Simulation summary

formula	space group	system	functional	remark	result	experiment
Cu2ZnO4	I4_1/amd, #141	-	B3LYP+SOC	-	computed direct band gap 2.640 eV	-
Zr3N4	R-3m, #166	-	vdW-DF-cx	-	computed direct band gap 1.145 eV	Zr3N4 (cubic Th3P4 type, I-43d): band gap = 1.6 eV (direct; spectroscopy combined with theory, soft X-ray spectroscopy)
Sc2Te3	R-3c, #167	-	LDA	doubtful: the gap is so narrow that the bands may be crossed or inverted	computed direct band gap 0.096 eV	-
Mg4Zn2S4TeSe	Cm, #8	[001]–[010] shear strain: +3%	mBJ	-	computed direct band gap 3.829 eV	-
Sn4TiS4Se6	P3m1, #156	-	HISS	-	computed direct band gap 1.535 eV	-
AlAsO4	P2/c, #13	-	HSE06	-	computed direct band gap 4.861 eV; G_Hill 158.8 GPa; isotropic Young's modulus in the Voigt–Reuss–Hill (VRH) scheme 393.4 GPa; Poisson's ratio from the Hill-averaged bulk and shear moduli 0.239; polycrystalline P-wave velocity 9.385 km/s; isotropic aggregate V_S 5.499 km/s	-
zinc-blende AlP	F-43m	-1.6% biaxial strain in the (111) plane	r2SCANh	-	computed direct band gap 4.493 eV	unstrained AlP (zincblende, F-43m): smallest direct gap = 3.62 eV (298 K)
ordered Mg0.5Zn0.5O	R3m, #160	-	HSE06	-	computed direct band gap 3.385 eV	Mg0.5Zn0.5O (alloy, P63mc): band gap = 4.5 eV (film)